Calculated properties

Calculations on a Heusler Fe$_{2}$SnTi(110) slab (4.2 Å thick) with WC (remark: doubtful) yield a DOS near E$_{F}$ (about ±0.2 eV) of 1.604 states/eV per atom.
Calculations on a face-centered cubic Pd(111) slab (13.4 Å thick) with PBEsol yield a work function φ of 5.39 eV. As measured, the (111) surface of Pd (Fm-3m) has a work function of 5.68 eV (single crystal, (111) face, photoelectron threshold yield in ultrahigh vacuum).
With HSE06@PBE, we obtain for YAuO2 in P63/mmc (under -1.5% of biaxial strain in the (0001) plane) a computed largest E$_{g}$ near the Fermi energy of 3.504 eV and a computed energy of the lowest unoccupied state relative to the highest occupied state of 3.504 eV.
With HSE06@PBE, we obtain for an AsPSnZn(010) slab in Cc (8.1 Å thick) a computed band gap E$_{g}$ of 1.23 eV.
Calculations on an O$_{5}$TiW(100) slab in Pmn2$_{1}$ (9.5 Å thick) with HSE03 yield an E$_{vac}$ − E$_{VBM}$ of 7.45 eV.
Calculations on Al$_{12}$AsP$_{10}$Sb in Amm2 with PBE yield a formation energy per atom of -0.56 eV/atom.
With r2SCAN, we obtain for C40 Si$_{2}$V in P6$_{4}$22 a length of lattice vector a of 4.534 angstrom and a length of lattice vector c of 6.322 angstrom. Measurements on it find a = 4.562, c = 6.359 Å (hexagonal, CrSi2 type).
With PBE, we obtain for a neutral silicon monovacancy (site 2 of 5) in C$_{6}$Si$_{5}$Ti in P3m1 (relative to the pure elements, supercell of 48 atoms) (remark: doubtful: it includes the strain energy of another functional's geometry) a ΔE$_{f}$ of 6.56 eV.
With PBE, we obtain for O$_{2}$STeZr$_{2}$ in P2$_{1}$ a volume per atom of 17.4 Å³ per atom.
With LDA, we obtain for a film, in (111) orientation, of Sn (~8 Å thick, outermost Sn replaced by Ag) a work function φ of 4.58 eV.
Calculations on BiCuSeO in P4/nmm with HSE06 yield a computed minimum direct band gap of 1.200 eV.
Calculations on an AgSe(110) slab in F$\bar{4}$3m (6.3 Å thick) with PW91 yield a work function φ of 5.77 eV.
Calculations on an AgCu$_{2}$Ni(100) slab in I$\bar{4}$m2 (5.5 Å thick) with r2SCAN yield a nearest-neighbor distance averaged over all atoms of 2.545 angstrom, a film thickness measured between the outermost atomic centers of 3.987 angstrom and a shortest interatomic distance of 2.513 angstrom.
With PBE, we obtain for a HfO$_{7}$SiY$_{2}$(010) slab in Cm (4.6 Å thick) an electron affinity χ of 1.61 eV.
Calculations on an antimony atom occupying a tin lattice site in CSnTi$_{2}$ MAX phase (ε$_{biaxial}$ = +1.6%, strain plane (0001) in the ordered-cell basis, doping level 1/8) with optB86b-vdW (remark: doubtful: it includes the strain energy of another functional's geometry) yield a ΔE$_{sub}$ of 0.14 eV.
With r2SCAN+D3(BJ), we obtain for HfPt2Se5Te in Cm a length of lattice vector a of 18.86 angstrom, a lattice parameter b of 3.755 angstrom, a length of lattice vector c of 6.029 angstrom, a mass density of 8.490 g/cm3, a nearest-neighbor distance averaged over all atoms of 2.550 angstrom and a ∠(a, c) of the conventional cell of 91.35 deg.